DFT results

In experiments on SrPd2 (Fd-3m), the volume is 19.77 Å³/atom (diffraction). At the DFT (r2SCAN) level, cubic Laves phase SrPd$_{2}$ shows a V/N of 20 A^3/atom.
At the MACE-MPA-0 (machine-learned potential) level, CoZnSi2As2 (space group R3m) (remark: doubtful: it relaxed to a cell whose proportions differ from the given one's by over 8%) shows a V/N of 17 A^3/atom.
At the DFT-PBEsol level, NaScBi$_{2}$Sb$_{2}$ (space group Pm) shows a V/N of 27 A^3/atom.
According to SevenNet-l3i5 (machine-learned potential), MgZn$_{13}$ (space group Fm$\bar{3}$c) has a V/N of 16 A^3/atom.